HfCuZn6 (space group P4/mmm) was studied in r2SCAN (remark: without LO-TO splitting), where its top optical phonon equals 209 cm⁻¹.
Ca2AuAg (space group P4/mmm) was studied in BLYP (remark: without LO-TO splitting), where its top optical phonon equals 193 cm⁻¹.
SrFe2O6 (space group P-31m) was studied in SevenNet-l3i5 (machine-learned potential) (remark: not the ground state; without LO-TO splitting), where its top optical phonon equals 564 cm⁻¹.
TiTa2Mo3 (space group Cmm2) was studied in EAM (force field) (remark: without LO-TO splitting), where its top optical phonon equals 275 cm⁻¹.
CsRbH2Br4 (space group I422) (with the lattice vectors of CsRbH2Cl4) was studied in PBEsol (remark: without LO-TO splitting), where its top optical phonon equals 1099 cm⁻¹.
Sr2CN2F2 (space group P-3m1) (uniaxial ε_[1-100] = +1%, ε⊥ = 0) was studied in optPBE-vdW (remark: without LO-TO splitting), where its top optical phonon equals 2066 cm⁻¹.
Within r2SCAN, Ca2ZnC3N6 (space group C2/m) (at 16 GPa) (remark: without LO-TO splitting) is found to have a top optical phonon of 2179 cm⁻¹.
NaIBr6 (space group R-3) was studied in PBEsol+SOC (remark: without LO-TO splitting), where its top optical phonon equals 206 cm⁻¹.
Within PBEsol, MgAgAs-type TiPtGe (+3% equibiaxial strain in (110), other strain components zero) (remark: without LO-TO splitting) is found to have a top optical phonon of 224 cm⁻¹.
Within SevenNet-0 (machine-learned potential), Mg2ZrAu4Ge (space group P4/mmm) (remark: without LO-TO splitting) is found to have a top optical phonon of 246 cm⁻¹.
Within SevenNet-0 (machine-learned potential), PtTe2 (space group P-3m1) (-1.6% biaxial strain in the (0001) plane) (remark: without LO-TO splitting) is found to have a top optical phonon of 124 cm⁻¹.
Within PBEsol, YHf2N3 (space group I4/mmm) (remark: without LO-TO splitting) is found to have a top optical phonon of 522 cm⁻¹.
LuPt2Si2 (space group I4/mmm) (with the lattice vectors of LuCr2Si2) was studied in r2SCAN (remark: without LO-TO splitting), where its top optical phonon equals 506 cm⁻¹.
α-B (space group R-3m) (at 7.5 GPa) was studied in r2SCAN (remark: without LO-TO splitting), where its top optical phonon equals 1235 cm⁻¹.
MgBeHg2S4 (space group I-42m) was studied in PBEsol (remark: without LO-TO splitting), where its top optical phonon equals 500 cm⁻¹.
Measurements on GaSb (F-43m) find a highest zone-centre phonon of 226 cm⁻¹ (by Raman scattering, on a bulk sample). Within PBEsol, zinc-blende GaSb (space group F-43m) (at 2 GPa) (remark: without LO-TO splitting) is found to have a top optical phonon of 232 cm⁻¹.